First-principles data

CaCd5 in P6/mmm, No. 191, using the CaAu5 cell parameters | hybrid DFT (HSE06) | calculated E_gap: 0.0 eV
CsCaN3O6 in R3 | hybrid DFT (HSE06) | calculated E_gap: 4.8 eV
CCsFO3Pb in P-6m2, No. 187, +1% equibiaxial strain in (0001) | hybrid DFT (HSE06) | calculated E_gap: 4.8 eV [experiment: unstrained CCsFO3Pb (P-6m2): band gap = 4.15 eV]
tetragonal AgTe2Tm | hybrid DFT (HSE06) (remark: doubtful) | calculated E_gap: 0.9 eV
AlBN2 in Pm, No. 6, +3.6% equibiaxial strain in (100) | hybrid DFT (HSE06) | calculated E_gap: 2.7 eV
Pd7In in I4/mmm | v2-sregTM | calculated E_gap: 0.0 eV
AlGaN2 in P3m1, 2 + 2 superlattice | DD-RSH-CAM | calculated E_gap: 4.9 eV
glaserite-type K3Mo2NaO8 in P-3m1, No. 164 | GW (G0W0 from r2SCAN) | calculated E_gap: 7.2 eV